Simulation summary

compound  space group  case  theory  remark  ω$_{max}$(Γ) [1/cm]  expt.
La$_2$PbSnO$_6$  R$\bar{3}$  -  DFT-LDA  without LO-TO splitting  595  -
Fe$_3$HgC  Pm$\bar{3}$m  -  DFT (PBE)  without LO-TO splitting  572  -
wurtzite AlAs  P6$_3$mc  -  SCAN  without LO-TO splitting  374  AlAs (zinc blende, F-43m): highest zone-centre phonon 363 cm⁻¹ (Raman)
ScAlO$_3$  R$\bar{3}$  -  DFT (r2SCAN)  without LO-TO splitting  709  -
InAlN2  Pmc21  -  DFT (r2SCAN)  without LO-TO splitting  728  -
BN  -  atomically thin sheet  MS2  without LO-TO splitting  1386  -
HfSiGe$_2$  P$\bar{4}$m2  -  DFT (PBEsol)  without LO-TO splitting  328  -
NaAuSe  P4/nmm  -  DFT (PBEsol)  without LO-TO splitting  171  -
cubic CsPbBr3  Pm-3m  -2.4% uniaxial strain along [111]  PBE+D3(BJ)  without LO-TO splitting  96  -
wurtzite CuCl  -  (0001)-plane biaxial strain: -1%  DFT (PBE)  without LO-TO splitting  253  unstrained CuCl (F-43m): highest zone-centre phonon 173 cm⁻¹ (single crystal, 80 K, Raman)
willemite-II Si3N4  I-43d  -  revPBE+D3(BJ)  without LO-TO splitting  948  Si3N4 (beta, P63/m): highest zone-centre phonon 1045 cm⁻¹ (ceramic, 300 K, micro-Raman)
Al$_2$InGa$_3$As$_6$  P31m  -  DFT (PBEsol)  without LO-TO splitting  361  -
Ba$_2$TiSnO$_6$  Fm$\bar{3}$m  under 8 GPa  rigid-ion Morse (force field)  without LO-TO splitting  859  -
CoNiTe2  P-3m1  -  DFT (PBE)  without LO-TO splitting  206  -
SnO2  C2221  -  DFT (PBE)  without LO-TO splitting  883  SnO2 (P42/mnm): highest zone-centre phonon 781 cm⁻¹ (Raman)
Sr$_2$AuGaO$_4$  P4/mmm  -  SevenNet-0 (machine-learned potential)  without LO-TO splitting  454  -
ordered Sn$_{0.25}$Si$_{0.75}$  R3m  +3% [0001] uniaxial strain, lateral dimensions fixed  RPBE  without LO-TO splitting  433  -
SbGaN$_2$  P3m1  -  DFT-LDA  without LO-TO splitting  654  -
ordered Sn$_{0.125}$Si$_{0.375}$Ge$_{0.5}$  P$\bar{4}$3m  biaxially strained by +2% in the (001) plane, cell otherwise fixed  MACE-MPA-0 (machine-learned potential)  without LO-TO splitting  281  -
SiCl$_3$  C2/m  +2.25% [010]/[100] shear strain  rev-vdW-DF2  without LO-TO splitting  597  -
VCuNi  Imm2  -  PET-OMat-S (machine-learned potential)  without LO-TO splitting  273  -
wurtzite ZnSe  -  biaxially strained by +1.5% in the (0001) plane, cell otherwise fixed  DFT (PBEsol)  without LO-TO splitting  207  unstrained ZnSe (zinc blende, F-43m): highest zone-centre phonon 205 cm⁻¹ (powder, 300 K, Raman scattering)
NbSi$_5$C$_5$Sn  Pm  -  SevenNet-l3i5 (machine-learned potential)  without LO-TO splitting  879  -
ordered Ga$_{0.5}$Al$_{0.5}$Sb  R3m  biaxially strained by +2.4% in the (0001) plane, cell otherwise fixed  DFT (PBEsol)  without LO-TO splitting  304  -